Computed values

Compound & Space group & Case & Functional & Result & measured \\
\hline
CaO₅SiV & P2₁/c & - & DFT-HSE06 & net magnetic moment 0.00 μB/atom & - \\
tetragonal AIS & - & gap: HSE06, wavelength: 589, thickness: 500 & r2SCAN with independent particles and HSE06's gap & spread of the onset of absorption between polarisations 0.18 eV; absorption coefficient at 589 nm 5.75 per μm; limiting solar efficiency of a film 500 nm thick 29.0 %; electronic permittivity by independent particles 6.09 & - \\
Na₂PRb & Pmmn & - & an optimally tuned hybrid (PBE-based, with a spin-orbit correction) & calculated excess of the least direct gap over the band gap, by the optimally tuned hybrid 0.03 eV & - \\
Ge₄InNi₂Th₄ & C2/m & - & DFT-r2SCAN & volume 21.9 Å³/atom & - \\
Ca₂HfO₄ & Pbam & ion: H, by: interstitial, directions: 1 & a search for hops corrected in HSE06 (with a learned potential, which alone relaxed some or all structures) & migration barrier for interstitial H along the easiest path, by HSE06 0.438 eV & - \\
kieserite (MgSO₄·H₂O) & - & (011) surface & r2SCAN+rVV10 & surface energy 0.66 J/m2 & - \\
IrMo₁₆Ni₃₁ & Fmm2 & - & DFT-r2SCAN & density 10.13 g/cm³; energy above competing phases 12 meV/atom; cohesive energy 5.08 eV/atom; states at Fermi level 0.69 per eV per atom & - \\
strontium tungsten oxide & P4/nbm & - & DFT-r2SCAN & bulk modulus 72 GPa & SrWO4 (scheelite, I41/a): bulk modulus = 63 GPa (powder, ADXRD in diamond-anvil cell) \\
chalcopyrite Sb₂SiZn & - & - & DFT-r2SCAN & net magnetic moment 0.00 μB/atom & - \\
Mg4Zn12Te15Se & Cm & (010) surface & DFT-r2SCAN & surface energy 0.33 J/m2 & - \\
AlCuNi & P3m1 & - & DFT-r2SCAN & spin polarisation of the current, negative for the minority spin 0.00 %; lowest plasma frequency of any direction 6.57 eV; highest plasma frequency of any direction 6.94 eV; resistivity times mean free path 7.6 10⁻¹⁶ Ω m²; resistivity times mean free path, along the best axis 7.5 10⁻¹⁶ Ω m²; resistivity times mean free path, along the worst axis 7.7 10⁻¹⁶ Ω m² & - \\
O₃RhY & Pnma & - & DFT-HSE06 & calculated band gap 2.63 eV & - \\
BrSY & Pmmn & - & r2SCAN+rVV10 & shear modulus 17 GPa; Young's modulus 43 GPa & - \\
Mg₂O₈Te₃ & C2/c & - & DFT-r2SCAN & electron self-trapping energy 1.11 eV; depth of the self-trapped electron's level 3.04 eV; self-trapping energy of an electron on a metal or metalloid 1.11 eV & - \\
Y3WO7 & C2221 & - & DFT-r2SCAN & bulk modulus 156 GPa & - \\
CuTe₂Y & P2/m & - & DFT-HSE06 & calculated least direct gap 1.16 eV; calculated band gap with spin-orbit coupling 0.43 eV & CuTe2Y (low-temperature trigonal, P-3m1): band gap = 0.6 eV (ceramic) \\